Task: estimate the HSE06 result for Br1 Cr2 I1 Te2 (Pmm2) (magnetic moments reversed on every other (110) plane).
Answer: calculated bandgap energy 0.74 eV

Task: estimate the HSE06 result for Ca3 Ni2 Sr2 (C2/m) (at the lattice parameters of Sr2Ca3Pt2).
Answer: calculated bandgap energy 0.00 eV

Task: estimate the r2SCAN result for manganese monoboride (Cmcm) (+2% biaxial strain parallel to (001)).
Answer: calculated bandgap energy 0.00 eV
Experimentally, unstrained MnB (Pnma) has a band gap of 0 eV (a metal, no gap).

Task: estimate the PBEsol result for AuInS2 (P42/m) (remark: doubtful: it relaxed to a cell whose proportions differ from the given one's by over 8%).
Answer: calculated bandgap energy 2.69 eV

Task: estimate the HSE06 result for full-Heusler MnCo2Sn (+1% uniaxial deformation along [110]).
Answer: calculated bandgap energy 0.00 eV

Q: What does HSE06 give for Ba1 Cu1 Sb1 (P63/mmc) (+0.5% biaxial strain parallel to (10-10)) (remark: doubtful: the gap is so narrow that the bands may be crossed or inverted)?
A: The calculated bandgap energy is 0.12 eV.

Q: What does HSE06+D3(BJ) give for tetradymite-type Sb2SeTe2 (-1% biaxial strain parallel to (11-20))?
A: The calculated bandgap energy is 0.21 eV.
When unstrained Sb2SeTe2 (R-3m) is measured, the band gap is 0.34 eV (296 K, optical transmission).

Task: estimate the HSE06+D3 result for fcc argon.
Answer: calculated bandgap energy 10.20 eV
Measurements on Ar (Fm-3m) find a band gap of 14.16 eV (solid, 4.2 K, exciton absorption series limit).

Task: estimate the LDA result for Mn1 Ru2 (P-3m1) (remark: not the ground state).
Answer: calculated bandgap energy 0.00 eV

Q: What does r2SCAN give for Pd8Sn3Pb (Pm)?
A: The calculated bandgap energy is 0.00 eV.

Task: estimate the SG4 result for C3 Hf2 Nb2 (R3m).
Answer: calculated bandgap energy 0.00 eV

Q: What does PBEsol give for Ag3 Na3 Sb2 (R-3m) (remark: doubtful: the gap is so narrow that the bands may be crossed or inverted)?
A: The calculated bandgap energy is 0.14 eV.

Q: What does DD-PBE0 give for N (P63/mmc) (at 0.5 GPa)?
A: The calculated bandgap energy is 13.94 eV.
As measured, N2 (Pa-3) has an optical gap of 8.5 eV (film, 6 K, VUV absorption).

Task: estimate the r2SCAN result for Cu1 Ir1 Mn1 Ti1 (P42/mmc) (remark: doubtful).
Answer: calculated bandgap energy 0.00 eV

Task: estimate the HSE06 result for NaLi5S6 (R32).
Answer: calculated bandgap energy 1.31 eV

Q: What does mBEEF give for ScAs (Pm-3m) (on the lattice of ScSb)?
A: The calculated bandgap energy is 0.00 eV.
Measurements on unstrained ScAs (Fm-3m) find a band gap of 0 eV (metallic, no gap).

Task: estimate the PBEsol result for corundum-type vanadium trioxide (+1% uniaxial deformation along [11-20]).
Answer: calculated bandgap energy 0.00 eV
Measurements on unstrained V2O3 (phase not stated) find a band gap of 0.66 eV (70 K).

Task: estimate the r²SCAN+rVV10 result for Al1 B1 P2 (R3m) (at the lattice parameters of AlBAs2).
Answer: calculated bandgap energy 1.34 eV

Q: What does HSE06 give for Ge6 Mo1 Ti2 (C222) (+1% biaxial strain parallel to (001))?
A: The calculated bandgap energy is 0.00 eV.

Q: What does r²SCAN+SOC give for Ag9 Li1 (Pmmm)?
A: The calculated bandgap energy is 0.00 eV.

Q: What does rMGGAC give for Cr2S3Se (P3m1) (+0.5% biaxial strain in the (0001) plane) (remark: doubtful: the gap is so narrow that the bands may be crossed or inverted)?
A: The calculated bandgap energy is 0.10 eV.

Task: estimate the SCAN0 result for Be1 Ge1 Li1 Na1 Se4 (I-4) (-1% uniaxial deformation along [001]).
Answer: calculated bandgap energy 3.93 eV

Task: estimate the r²SCAN+rVV10 result for Ba1 Cd3 Mg2 (P4/mmm).
Answer: calculated bandgap energy 0.00 eV

Task: estimate the DSH result for C13H12N2O2 (P-1) (at 1 GPa).
Answer: calculated bandgap energy 5.14 eV

Q: What does HSE06+D3(BJ) give for Cd1 Mg1 O6 Sn4 (Pm) (-2% biaxial strain parallel to (001))?
A: The calculated bandgap energy is 0.32 eV.

Q: What does EV93 give for Al3 As6 B1 Ga2 (Cm)?
A: The calculated bandgap energy is 0.79 eV.

Q: What does v2-sregTM give for NbWS2Se2 (Pm) (+1.6% biaxial strain in the (001) plane, other dimensions held)?
A: The calculated bandgap energy is 0.00 eV.

Task: estimate the PBEsol result for Na1 O9 Rb2 Ta3 (P-3m1).
Answer: calculated bandgap energy 2.06 eV

Q: What does HSE06+D3(BJ) give for S3 Se1 Sn2 (C2/m) (+2% biaxial strain parallel to (001))?
A: The calculated bandgap energy is 1.55 eV.

Q: What does r2SCAN give for Al3 Cu1 Pt1 (Imm2)?
A: The calculated bandgap energy is 0.00 eV.

Q: What does PBEsol give for Ga1 Nb2 O8 Sc1 (P-1) (+4.5% biaxial strain in (010), no Poisson relaxation)?
A: The calculated bandgap energy is 2.74 eV.

Task: estimate the WC result for O6 Pd3 Zn1 (Cmmm) (uniaxial ε_[010] = -1.5%, ε⊥ = 0).
Answer: calculated bandgap energy 0.20 eV